First-principles data

crystal & space group & case & functional & result & lab value \\
\hline
B1 KCl & - & - & DFT (r2SCAN) & computed band gap E_g 5.86 eV & band gap = 8.7 eV \\
Al & Fm3̄m & (111)-plane biaxial strain: +1.6%, cell clamped out of plane & EAM (force field) & E(ε) − E(0) 4.673 meV/atom; average in-plane stress (tensile positive) 2.761 GPa & - \\
hcp Hf & P63/mmc & - & DFT-PBEsol & density 13.70 g/cm3; avg. NN distance r_NN 3.095 Å; cell parameter a 3.162 Å; c lattice constant 4.999 Å; mean bond length between the Hf site and its 12 nearest neighbours 3.128 Å & density = 13.3 g/cm³ (hcp (A3 type), 293 K, X-ray density), a = 3.188, c = 5.042 Å (α, hcp, 273 K) \\
ZrPtGe & F4̄3m & - & DFT-PBEsol & V/N 19.2 Å³ per atom & ZrPtGe (Pnma): volume = 16.91 Å³/atom (295 K, diffraction) \\
HfNbSi₂ & P4/mmm & - & DFT-PBEsol & C13 40.62 GPa; C33 343.3 GPa; C44 22.40 GPa; unscreened plasma energy averaged over polarisation directions 4.410 eV; unscreened plasma energy in the basal plane 4.246 eV; ħω_p,c 4.721 eV & - \\
YAlN₂ & P3m1 & biaxial ε_∥ = -2%, (0001) plane & HSE06@PBE & computed band gap E_g 2.87 eV & - \\
tetragonal AgInS₂ & - & - & DFT (r2SCAN) & computed band gap E_g 0.80 eV & band gap = 1.87 eV (300 K) \\
B2 ZrRu & Pm-3m & - & DFT-PBEsol & EPC constant λ 0.171; electron mean free path at 300 K 31.54 nm & - \\
SiGe & P3̄m1 & biaxial ε_∥ = +3%, (0001) plane & DFT-PBEsol & bulk modulus K 64 GPa & - \\
Y₂CdHg & P4/mmm & - & DFT (LDA) & computed band gap E_g 0.00 eV & - \\
rock-salt KF & - & - & hybrid DFT (HSE06) & computed smallest valence-to-conduction band gap at the same k-point 8.360 eV & band gap = 11.0 eV \\
ScAlN₂ & P4/nmm & biaxial ε_∥ = +1.6%, (001) plane & RPBE & V/N 10.6 Å³ per atom & - \\
GeSiO4 & I-4 & - & LAK & V/N 15.4 Å³ per atom & - \\
W3Ta & P42/mmc & - & MACE-MPA-0 (machine-learned potential) & E_f 0.06 eV/atom & - \\
A15 V₃Ir & Pm3̄n & - & SevenNet-0 (machine-learned potential) & E_f -0.47 eV/atom & - \\
Sc4As3P & Pm-3m & - & PET-OMAD-S (machine-learned potential) & E_f -1.45 eV/atom & - \\